First-principles data

We ran optB86b-vdW on BiAlSe3 [R3m] and found that its formation energy is -0.6 eV/atom.
When LaLuPt2 [Amm2] is calculated with DFT-PBEsol, the density of states within about 0.2 eV of the Fermi level is 0.588 states/eV per atom, the mean Fermi velocity is 4.874 10⁵ m/s, the shear modulus (Hill average) is 32.84 GPa, the Young's modulus (Hill average) is 89.34 GPa, the Poisson's ratio (Hill average) is 0.360 and the longitudinal speed of sound in a polycrystal is 3.385 km/s.
When trigonal HgMg2MnTe4 [P3m1, no. 156] is calculated with DFT-PBEsol (remark: not the ground state), the shear modulus (Hill average) is 11.51 GPa, the Young's modulus (Hill average) is 31.46 GPa, the elastic constant C11 is 56.84 GPa, the elastic constant C12 is 34.26 GPa, the elastic constant C13 is 27.80 GPa and the elastic constant C33 is 60.36 GPa.
When monoclinic RuTaW2 [C2/m, no. 12] is calculated with DFT (LDA) (remark: doubtful: it includes the strain energy of another functional's geometry), the formation energy is 0.0 eV/atom.
We ran HISS+SOC on tetragonal TaTe4 [P4/mcc, no. 124] (+0.8% uniaxial strain along [001]) and found that its calculated band gap is 0.0 eV. Experimentally, unstrained TaTe4 (P4/mcc) has a band gap of 0 eV (metallic, no gap).
When trigonal Be3S5Se3Zn5 [P3m1, no. 156] is calculated with DFT-r2SCAN, the lowest optical phonon at the zone centre (negative if imaginary) is 33.64 cm⁻¹, the mean electronic relative permittivity is 5.598, the long-wavelength refractive index (mean over directions) is 2.366 and the birefringence (extraordinary less ordinary index) is 0.018.
When tetragonal NiPt2Zn [P4/mmm, no. 123] is calculated with DFT-PBEsol, the formation energy is -0.3 eV/atom.
We ran r²SCAN-L on tetragonal Ir5Pt3 [P4/mmm, no. 123] (at 7.5 GPa) and found that its volume is 15 Å³/atom.
When monoclinic S5SeTeZn7 [Cm, no. 8] is calculated with PBEsol+D3(BJ) (remark: doubtful: it includes the strain energy of another functional's geometry), the formation energy is -0.7 eV/atom.
We ran rVV10 on rhombohedral Se5Sn3Te [R3, no. 146] (remark: without LO-TO splitting) and found that its highest zone-center phonon frequency is 209 cm-1.
When Zr5NbN6 [P-6m2] is calculated with DFT-PBEsol, the volume is 12 Å³/atom.
When tetragonal Ag2MgPbSe4 [I-42m, no. 121] is calculated with DFT-r2SCAN, the density is 5.616 g/cm³, the mean distance to the nearest neighbour is 2.618 Å, the lattice constant a is 6.029 Å, the lattice constant c is 12.41 Å and the mean distance from the Pb site to its 4 nearest neighbours is 2.683 Å.
We ran DFT (LDA) on cubic Ba2O6PtTi [Fm-3m, no. 225] (remark: doubtful) and found that its hole mass (harmonic mean over directions) is 1.855 m_e.
We ran DFT (LDA) on orthorhombic Rh5W3 [Amm2, no. 38] (at 6 GPa) and found that its density of states within about 0.2 eV of the Fermi level is 0.782 states/eV per atom.
We ran SG4 on delafossite AgAlO2 [R-3m] and found that its volume is 11 Å³/atom. In experiments on AgAlO2 (P63/mmc), the volume is 11.09 Å³/atom (diffraction).
When BeCdZn2Te4 [R3m] is calculated with DFT-r2SCAN, the lowest optical phonon at the zone centre (negative if imaginary) is 28.85 cm⁻¹, the mean electronic relative permittivity is 7.549 and the long-wavelength refractive index (mean over directions) is 2.748.